LDA gives HgSnSTe (Amm2) a density of states within about 0.2 eV of the Fermi level of 0.283 states/eV per atom and a mean Fermi velocity of 7.039 10⁵ m/s.

r2SCAN gives PbVCSn (Pmm2) (at 10 GPa) a density of states within about 0.2 eV of the Fermi level of 0.508 states/eV per atom.

When Cu (Fm-3m) is measured, the shear modulus is 45 GPa (approximate), the Young's modulus is 125 GPa (fcc, 298 K), the C11 is 169 GPa (cubic, single crystal, 298 K, adiabatic) and the C12 is 123 GPa (fcc, single crystal, 298 K). rVV10 gives fcc copper a density of states within about 0.2 eV of the Fermi level of 0.306 states/eV per atom, a mean Fermi velocity of 10.89 10⁵ m/s, a shear modulus (Hill average) of 48.18 GPa, a Young's modulus (Hill average) of 129.3 GPa, an elastic constant C11 of 170.0 GPa and an elastic constant C12 of 120.3 GPa.

LDA predicts that PdNiGeSi (Pm) has a density of states within about 0.2 eV of the Fermi level of 0.295 states/eV per atom.

SCAN gives CuCd$_{4}$As$_{3}$ (P-6m2) a density of states within about 0.2 eV of the Fermi level of 0.296 states/eV per atom.

PBEsol predicts that TiNbCSi (R3m) has a density of states within about 0.2 eV of the Fermi level of 0.614 states/eV per atom and a mean Fermi velocity of 4.066 10⁵ m/s.

r2SCAN gives CoAgZn$_{2}$ (P4/mmm) (remark: doubtful) a density of states within about 0.2 eV of the Fermi level of 0.463 states/eV per atom.

WC predicts that EuGe2-type barium disilicide (+4.5% shear strain between [11-20] and [0001]) has a density of states within about 0.2 eV of the Fermi level of 0.373 states/eV per atom, an energy relative to the unstrained cell of 8.310 meV/atom and a shear stress of 2.386 GPa.

In the lab, MnNi3 (Pm-3m) shows an ordered moment of 3.5 μB (for Mn, roughly). PBE predicts that L12 MnNi$_{3}$ (Pm-3m) has a density of states within about 0.2 eV of the Fermi level of 0.974 states/eV per atom, a mean Fermi velocity of 2.738 10⁵ m/s, a spin polarisation near the Fermi level of 0.50 % and a largest spin moment on one atom of 3.193 μB.

LDA predicts that B2 MnRh has a density of states within about 0.2 eV of the Fermi level of 0.770 states/eV per atom, a spin polarisation near the Fermi level of 70.15 %, a shear modulus (Hill average) of 99.70 GPa, a Young's modulus (Hill average) of 261.3 GPa, an elastic constant C11 of 316.5 GPa and an elastic constant C12 of 186.6 GPa.

PBEsol predicts that Ca$_{2}$MoFeSi$_{2}$ (P-4m2) (at 1.5 GPa) has a density of states within about 0.2 eV of the Fermi level of 0.674 states/eV per atom, a spin polarisation near the Fermi level of 26.97 % and a largest spin moment on one atom of 2.073 μB.

GFN1-xTB (tight binding) gives SnSi$_{3}$C$_{2}$Ge$_{2}$ (Cm) (-0.5% biaxial strain in the (001) plane) a density of states within about 0.2 eV of the Fermi level of 0.041 states/eV per atom, an energy relative to the unstrained cell of 0.509 meV/atom and a mean in-plane stress, positive in tension of -0.892 GPa.

WC predicts that TaGaP (P-62m) has a density of states within about 0.2 eV of the Fermi level of 0.461 states/eV per atom.

PBE gives MoFe$_{2}$B$_{4}$ (Immm) a density of states within about 0.2 eV of the Fermi level of 0.533 states/eV per atom, a spin polarisation near the Fermi level of -63.35 % and a largest spin moment on one atom of 0.767 μB.

r²SCAN+rVV10 gives Ga$_{2}$BiCl (P-6m2) a density of states within about 0.2 eV of the Fermi level of 0.285 states/eV per atom.

r2SCAN predicts that TiCoPtAl (Pmmm) has a density of states within about 0.2 eV of the Fermi level of 0.724 states/eV per atom and a mean Fermi velocity of 3.004 10⁵ m/s.

rev-vdW-DF2 gives TaSnS$_{4}$ (P2/m) a density of states within about 0.2 eV of the Fermi level of 0.396 states/eV per atom.

optB86b-vdW predicts that LiPtCd$_{2}$ (Fm-3m) has a density of states within about 0.2 eV of the Fermi level of 0.325 states/eV per atom and a mean Fermi velocity of 10.26 10⁵ m/s.

PBEsol predicts that Mn$_{2}$Ni$_{4}$ZnGe (C2/m) (+1.2% uniaxial strain along [001]) has a density of states within about 0.2 eV of the Fermi level of 0.510 states/eV per atom, a spin polarisation near the Fermi level of -3.63 %, a largest spin moment on one atom of 3.220 μB, an energy relative to the unstrained cell of 0.625 meV/atom and a uniaxial stress, positive in tension of 1.382 GPa.

optB88-vdW gives CuAsF4 (Cmmm) (at 8 GPa) (remark: doubtful) a density of states within about 0.2 eV of the Fermi level of 0.499 states/eV per atom and a spin polarisation near the Fermi level of -60.45 %.

PBEsol predicts that YGaPSb (Pmm2) has a density of states within about 0.2 eV of the Fermi level of 0.359 states/eV per atom and a mean Fermi velocity of 3.940 10⁵ m/s.

PBE gives VWN$_{2}$ (Imm2) (+2.4% uniaxial strain along [001]) a density of states within about 0.2 eV of the Fermi level of 0.544 states/eV per atom, a mean Fermi velocity of 3.672 10⁵ m/s, an energy relative to the unstrained cell of 9.443 meV/atom and a uniaxial stress, positive in tension of 13.15 GPa.

revPBE gives NbW$_{2}$CN$_{2}$ (P-6m2) a density of states within about 0.2 eV of the Fermi level of 0.295 states/eV per atom.

PBE gives ZrHfSe4 (P4/mmm) (remark: doubtful) a density of states within about 0.2 eV of the Fermi level of 0.330 states/eV per atom.